At the r2SCAN level, GeP3 (R-3m) shows a mean Bader atomic volume of germanium of 16.5 Å³ and a mean Bader atomic volume of phosphorus of 18.7 Å³. According to r2SCAN, LaGe3 (P63/mmc) has an occupation n_4p per Ge atom of 2.5 and a barycentre of the filled part of the Ge 4p band referenced to the Fermi energy of -3.44 eV. In the lab, TlInS2 (C2/c) shows a refractive index of 2.56 (in the basal plane, 300 K, Wemple-DiDomenico fit to the index from reflection and transmission). At the r2SCAN+rVV10 shifted to the HSE06 gap level, monoclinic thallium indium disulfide shows a refractive index (589 nm, nearly ⊥ bc plane) of 2.74, a b-axis refractive index at 589 nm of 2.78 and a refractive index (589 nm, 8° from c) of 2.99. At the r2SCAN+rVV10 level, Ba4As3 (I-43d) shows a mean Bader atomic volume of barium of 28.9 Å³ and a mean Bader atomic volume of arsenic of 42.7 Å³. At the r2SCAN level, Sn2Ni2La (I4/mmm) shows a mean Bader atomic volume of lanthanum of 23.1 Å³, a mean Bader atomic volume of nickel of 16.4 Å³ and a mean Bader atomic volume of tin of 24.0 Å³. According to r2SCAN+rVV10, BiSnIn2 (Pmmn) has an ε2^inter(0.5 eV) of 124, an ε2^inter(0.75 eV) of 79, an ε2^inter(1 eV) of 63, an ε2^inter(1.25 eV) of 53, an ε2^inter(1.5 eV) of 46 and an ε2^inter(2 eV) of 27. At the r2SCAN+rVV10 level, EuCa2AsCl3 (P4/mmm) shows an absorptance averaged over the solar spectrum in the opaque limit of 84 %, a fraction of daylight transmitted by a 10-nm-thick film of 79 %, a width of the energy range where the principal components of Re ε differ in sign of 0.00 eV and an avg. Im ε_inter for λ from 800 to 2500 nm of 1.6. According to r2SCAN+rVV10, CsMgPuS3 (Cmcm) has a hull distance of 41 meV per atom, a cohesive energy of the solid of 4.42 eV/atom, a volumetric mass density of 4.74 g/cm3 and a formation enthalpy with spin-orbit coupling of -1.811 eV/atom. According to r2SCAN, GaZn11Sc (C2/m) has a C46 of -0.2 GPa. At the r2SCAN level, Au5Cu (C2/m) shows an E_form of 0.00 eV/atom. At the r2SCAN level, HfNpSr2S6 (P2_1/c) shows a Vzz at the Sr nucleus of -3.32 ×10²¹ V/m², an EFG asymmetry (Sr) of 0.33, an abs(CQ) for Sr of 24.5 MHz, a maximum strontium nuclear quadrupole resonance (NQR) frequency of 4.05 MHz, a Vzz at the Hf nucleus of 4.66 ×10²¹ V/m² and an EFG asymmetry (Hf) of 0.49. According to r2SCAN shifted to the HSE06 gap, CeHf7O16 (P1) has a long-wavelength limit of the optical refractive index n∞ of 2.12, a high-frequency relative permittivity of 4.48, a real part of the complex refractive index at 589 nm of 2.16, a birefringence Δn at long wavelengths of 0.046, a birefringence (λ = 589 nm) of 0.049 and an Abbe coefficient of 33.